When BeSO4 (I-4) is calculated with optB86b-vdW, the volume is 11 Å3/atom. Measurements on it find a volume of 11.59 Å³/atom (diffraction).
We ran OFR2 on Ag8SiS6 (Pna21) (remark: it relaxed far from the starting structure) and found that its volume is 19 Å3/atom. In the lab, it shows a volume of 19.59 Å³/atom (diffraction).